BaSr2Al3Si3H3 (R3, No. 146)
functional: PET-OMAD-S (machine-learned potential)
shear modulus (Hill average): 38.31 GPa
Young's modulus (Hill average): 92.02 GPa
highest zone-centre vibration of the computed cell: 1184 cm⁻¹
energy of mixing from SrAlSiH and BaAlSiH in the P3m1 structure: 2.493 meV/atom
Poisson's ratio (Hill average): 0.201
longitudinal speed of sound in a polycrystal: 5.416 km/s

Al2S3 (Cc, No. 9)
functional: PET-OMAD-S (machine-learned potential)
shear modulus (Hill average): 26.73 GPa
Young's modulus (Hill average): 63.58 GPa
Poisson's ratio (Hill average): 0.189
longitudinal speed of sound in a polycrystal: 5.448 km/s
transverse speed of sound in a polycrystal: 3.373 km/s
elastic Debye temperature: 399.9 K

In4Sb3As (P-43m, No. 215)
functional: PBEsol
shear modulus (Hill average): 20.30 GPa
Young's modulus (Hill average): 52.99 GPa
highest zone-centre vibration of the computed cell: 191.0 cm⁻¹
energy of mixing from InAs and InSb in the F-43m structure: 14.84 meV/atom
Poisson's ratio (Hill average): 0.305
Vickers hardness (empirical estimate): 3.066 GPa

LiMgPdSn (F-43m)
functional: PET-OMAD-S (machine-learned potential)
shear modulus (Hill average): 34.65 GPa
Young's modulus (Hill average): 90.44 GPa
elastic constant C11: 95.00 GPa
elastic constant C12: 68.46 GPa
elastic constant C44: 64.42 GPa
Poisson's ratio (Hill average): 0.305

NaLiNb2O6 (R3, No. 146)
functional: PBEsol
shear modulus (Hill average): 39.07 GPa
Young's modulus (Hill average): 101.6 GPa
highest zone-centre vibration of the computed cell: 781.8 cm⁻¹
energy of mixing from LiNbO3 and NaNbO3 in the R-3 structure: 9.122 meV/atom
Poisson's ratio (Hill average): 0.300
longitudinal speed of sound in a polycrystal: 5.603 km/s

cubic BAs (F-43m, No. 216), at 12 GPa
functional: PET-OMAD-S (machine-learned potential)
shear modulus (Hill average): 117.6 GPa
Young's modulus (Hill average): 290.3 GPa
elastic constant C11: 296.8 GPa
elastic constant C12: 125.2 GPa
elastic constant C44: 145.2 GPa
Poisson's ratio (Hill average): 0.235
lab value: BAs (F-43m) at ambient pressure: C12 = 76 GPa (single crystal, 295 K, picosecond interferometry), C44 = 173 GPa (single crystal, 295 K, picosecond interferometry); BAs (cubic, F-43m) at ambient pressure: Young's modulus = 388 GPa (single crystal), Poisson's ratio = 0.22; BAs (zinc blende, F-43m) at ambient pressure: shear modulus = 128 GPa (single crystal, from measured elastic constants), C11 = 285 GPa (single crystal, surface acoustic waves and picosecond ultrasonics)

GaAl3Sb4 (P-4m2)
functional: PET-OMAD-S (machine-learned potential)
shear modulus (Hill average): 28.44 GPa
Young's modulus (Hill average): 71.10 GPa
elastic constant C11: 91.17 GPa
elastic constant C12: 16.15 GPa
elastic constant C13: 34.64 GPa
elastic constant C33: 73.61 GPa

3R-CaGe2 (R-3m)
functional: PET-OMAD-S (machine-learned potential)
shear modulus (Hill average): 38.76 GPa
Young's modulus (Hill average): 93.25 GPa
elastic constant C11: 101.4 GPa
elastic constant C12: 27.48 GPa
elastic constant C13: 25.60 GPa
elastic constant C33: 111.1 GPa

NaI (Fm-3m)
functional: PBEsol
shear modulus (Hill average): 9.24 GPa
Young's modulus (Hill average): 23.53 GPa
elastic constant C11: 36.65 GPa
elastic constant C12: 7.66 GPa
elastic constant C44: 6.78 GPa
lab value: shear modulus = 8.59 GPa (NaCl structure, polycrystal, 298 K, Voigt-Reuss-Hill average of single-crystal constants, from single-crystal elastic constants), Young's modulus = 22 GPa, C11 = 30.3 GPa (NaCl type, single crystal, 298 K), C12 = 8.9 GPa (NaCl type, single crystal, 298 K), C44 = 7.3 GPa (NaCl type, single crystal, 298 K)

ZrTi2B6 (R-3m)
functional: PBEsol
shear modulus (Hill average): 252.7 GPa
Young's modulus (Hill average): 570.7 GPa
highest zone-centre vibration of the computed cell: 891.8 cm⁻¹
energy of mixing from TiB2 and ZrB2 in the P6/mmm structure: 43.38 meV/atom
Poisson's ratio (Hill average): 0.129
longitudinal speed of sound in a polycrystal: 10.73 km/s

YScSb2 (P4/mmm, No. 123)
functional: PET-OMAD-S (machine-learned potential)
shear modulus (Hill average): 34.98 GPa
Young's modulus (Hill average): 88.92 GPa
highest zone-centre vibration of the computed cell: 194.6 cm⁻¹
energy of mixing from YSb and ScSb in the Fm-3m structure: 33.82 meV/atom
Poisson's ratio (Hill average): 0.271
longitudinal speed of sound in a polycrystal: 4.353 km/s

InAlO3 (R3m, No. 160), -2.4% (0001) biaxial strain
functional: PBEsol
shear modulus (Hill average): 92.07 GPa
Young's modulus (Hill average): 242.7 GPa
elastic constant C11: 348.9 GPa
elastic constant C12: 199.9 GPa
elastic constant C13: 138.3 GPa

TiMoC (P3m1, No. 156)
functional: PET-OMat-S (machine-learned potential)
remark: doubtful: the cell is unstable against strain in DFT
shear modulus (Hill average): 87.71 GPa
Young's modulus (Hill average): 231.0 GPa
elastic constant C11: 396.7 GPa
elastic constant C12: 121.3 GPa
elastic constant C13: 121.9 GPa
elastic constant C33: 368.2 GPa

Ta2VCN2 (P3m1)
functional: SevenNet-0 (machine-learned potential)
shear modulus (Hill average): 92.15 GPa
Young's modulus (Hill average): 248.5 GPa
elastic constant C11: 422.7 GPa
elastic constant C12: 179.5 GPa
elastic constant C13: 173.0 GPa
elastic constant C33: 585.2 GPa

In2GaAs3 (I-4m2)
functional: PET-OMAD-S (machine-learned potential)
shear modulus (Hill average): 27.73 GPa
Young's modulus (Hill average): 71.42 GPa
elastic constant C11: 99.01 GPa
elastic constant C12: 25.29 GPa
elastic constant C13: 44.05 GPa
elastic constant C33: 80.04 GPa

TaWVRu (F-43m, No. 216)
functional: MACE-MPA-0 (machine-learned potential)
shear modulus (Hill average): 94.99 GPa
Young's modulus (Hill average): 257.0 GPa
elastic constant C11: 426.7 GPa
elastic constant C12: 222.6 GPa
elastic constant C44: 90.55 GPa
Poisson's ratio (Hill average): 0.353

Zn2STe (P-4m2)
functional: PBEsol
shear modulus (Hill average): 27.72 GPa
Young's modulus (Hill average): 72.41 GPa
elastic constant C11: 108.8 GPa
elastic constant C12: 29.40 GPa
elastic constant C13: 50.06 GPa

HfNbC2 (P4/mmm, No. 123)
functional: PBEsol
shear modulus (Hill average): 210.9 GPa
Young's modulus (Hill average): 508.4 GPa
highest zone-centre vibration of the computed cell: 634.8 cm⁻¹
Poisson's ratio (Hill average): 0.205
longitudinal speed of sound in a polycrystal: 7.324 km/s
transverse speed of sound in a polycrystal: 4.460 km/s

CsCl-type ScZn
functional: PET-OMAD-S (machine-learned potential)
shear modulus (Hill average): 41.21 GPa
Young's modulus (Hill average): 104.5 GPa
elastic constant C11: 103.5 GPa
elastic constant C12: 60.57 GPa
elastic constant C44: 63.71 GPa
Poisson's ratio (Hill average): 0.267

WTiCSi (Pmm2, No. 25)
functional: PET-OMat-S (machine-learned potential)
shear modulus (Hill average): 74.38 GPa
Young's modulus (Hill average): 197.5 GPa
Poisson's ratio (Hill average): 0.328
longitudinal speed of sound in a polycrystal: 5.856 km/s
transverse speed of sound in a polycrystal: 2.965 km/s
elastic Debye temperature: 417.2 K

HgZnSe2 (P3m1, No. 156)
functional: Stillinger-Weber (force field)
shear modulus (Hill average): 22.49 GPa
Young's modulus (Hill average): 59.85 GPa
elastic constant C11: 100.4 GPa
elastic constant C12: 47.18 GPa
elastic constant C13: 38.57 GPa
elastic constant C33: 84.39 GPa

rhombohedral Al4C3 (R-3m, No. 166), at 12 GPa
functional: PBEsol
shear modulus (Hill average): 124.5 GPa
Young's modulus (Hill average): 312.0 GPa
elastic constant C11: 394.0 GPa
elastic constant C12: 166.7 GPa
elastic constant C13: 81.52 GPa

half-Heusler LuPdSb
functional: PBEsol
shear modulus (Hill average): 49.95 GPa
Young's modulus (Hill average): 129.2 GPa
elastic constant C11: 160.7 GPa
elastic constant C12: 75.68 GPa
elastic constant C44: 55.61 GPa

rock-salt YSe (Fm-3m)
functional: PET-OMat-S (machine-learned potential)
shear modulus (Hill average): 17.05 GPa
Young's modulus (Hill average): 47.52 GPa
elastic constant C11: 179.3 GPa
elastic constant C12: 22.34 GPa
elastic constant C44: 1.20 GPa
Poisson's ratio (Hill average): 0.394